DFT results

DFT (r2SCAN) run on Ti2CuAl in P4/mmm, +0.5% (001) biaxial strain finished: density of states within about 0.2 eV of the Fermi energy = 0.931 states/eV per atom
GLLB-SC run on W2MoS3Se3, two-dimensional (2D) nanosheet, biaxial strain ε_∥ = +2% finished: electron effective mass m* = 0.36 m0
SevenNet-0 (machine-learned potential) run on Al4PAs2Sb in P3m1 finished: formation energy per atom = -0.42 eV/atom
DFT-PBE run on TiSi in Cmmm finished: density of states within about 0.2 eV of the Fermi energy = 0.566 states/eV per atom
PW91 run on CuCo in P-3m1 (remark: doubtful: it includes the strain energy of another functional's geometry) finished: formation energy per atom = 0.06 eV/atom
DFT-PBE run on MnBi2Te4, two-dimensional (2D) nanosheet, biaxial strain ε_∥ = +3% finished: maximum atom-resolved spin moment = 4.250 Bohr magnetons, strain energy = 11.22 meV atom⁻¹, average in-plane stress (tensile positive) = 2.500 N/m
DFT-PBEsol run on nickeline (NiAs) in P63/mmc, on the lattice of MnAs finished: net magnetic moment μ = 0.00 Bohr magnetons per atom
DFT-PBE run on Ti3PdSi4 in Pmmm, under 16 GPa pressure finished: mean atomic volume = 13.2 Å³/atom
DFT-PBE run on Ti4B3C in Pm, +0.8% (001) biaxial strain finished: mean atomic volume = 10.4 Å³/atom
DFT-PBE run on ZrSe2 in P42/nmc finished: mean atomic volume = 24.2 Å³/atom
revTPSS run on RuCrCN in P6_3mc (remark: doubtful: it includes the strain energy of another functional's geometry) finished: formation energy per atom = 0.17 eV/atom
DFT (LDA) run on ordered Sn0.25Ge0.75C in P3m1 finished: theoretical minimum direct band gap = 2.192 eV
BLYP run on PdPt3 in Pmmm finished: density of states within about 0.2 eV of the Fermi energy = 1.783 states/eV per atom, average band velocity magnitude at E_F = 3.059 10⁵ m/s
DFT-PBEsol run on MgCoO2 in R-3m, under 8 GPa pressure finished: mean atomic volume = 8.8 Å³/atom
rev-vdW-DF2 run on NbPtSe2Te2 in P2/m finished: density of states within about 0.2 eV of the Fermi energy = 0.709 states/eV per atom
DFT-PBEsol run on TaNbN2 in Imm2 finished: formation energy per atom = -1.38 eV/atom
DFT-PBE run on Fe7Ge4 in P-6m2, +0.5% (11-20) biaxial strain finished: strain perpendicular to the (11-20) plane = -0.423 %
DFT (LDA) run on ZrSn3S8 in P-3m1, cell parameters taken from ZrSn3Se8 finished: theoretical minimum direct band gap = 0.760 eV
GW (G0W0@LDA) run on BiTeCl in P63mc, +1.6% biaxial strain in the (0001) plane finished: theoretical bandgap energy = 1.56 eV [measured: BiTeCl (P63mc): band gap 0.77 eV (an absorption edge that doping may raise slightly, at 5 K, by infrared transmission, on thin flakes)]
vdW-DF-cx run on ScGe2SbTe5 in P3m1 finished: theoretical bandgap energy = 0.38 eV
DFT-PBEsol run on Na2TaNbO6 in Pmm2, at 12 GPa (remark: doubtful) finished: electron effective mass m* = 0.39 m0
HSE06@PBE run on AgTaS3 in R3c finished: theoretical minimum direct band gap = 1.794 eV
DFT-PBE run on OsRuAs4 in P2/m, +0.75% uniaxial deformation along [001] finished: cell length a = 5.465 Å, cell length b = 3.029 Å, unit-cell parameter c = 6.293 Å, calculated density = 9.420 g/cm³, mean NN distance = 2.477 Å, shortest center-to-vertex distance in the As coordination polyhedron = 2.475 Å
PET-OMat-S (machine-learned potential) run on Cu2InAlSe4 in I-4, -1.5% uniaxial deformation along [100] finished: strain energy = 0.638 meV atom⁻¹, uniaxial normal stress (compression negative) = -0.573 GPa
DFT-PBE run on ScTaO4 in Cmc21 (remark: doubtful) finished: electron effective mass m* = 2.15 m0
PET-OMat-S (machine-learned potential) run on A15 V3Si in Pm-3n finished: lowest zone-center optical phonon frequency (negative if imaginary) = 161.3 cm-1
DFT (LDA) run on ordered Si0.5Ge0.25Sn0.25 in P-4m2, -0.75% (001) biaxial strain finished: strain energy = 1.074 meV atom⁻¹, mean in-plane stress (negative in compression) = -0.953 GPa
DFT-PBE run on ordered Ti0.5Hf0.5C in P4/mmm finished: K_0 = 239 GPa
MS2 run on rock-salt CrN in Fm-3m (remark: not the ground state) finished: net magnetic moment μ = 1.45 Bohr magnetons per atom
MACE-MPA-0 (machine-learned potential) run on Pb3SrNb2O9 in P-3m1 finished: lowest zone-center optical phonon frequency (negative if imaginary) = -138.2 cm-1
EAM (force field) run on Co2Ni3CuAl6 in Cm, -3% uniaxial deformation along [001] finished: mean atomic volume = 13.3 Å³/atom
DFT (LDA) run on trigonal Te in P3121, at 3 GPa (remark: without LO-TO splitting) finished: highest optical phonon frequency at Γ = 127 cm-1 [measured: Te (P3221) at ambient pressure: highest zone-centre phonon 142 cm⁻¹ (Raman)]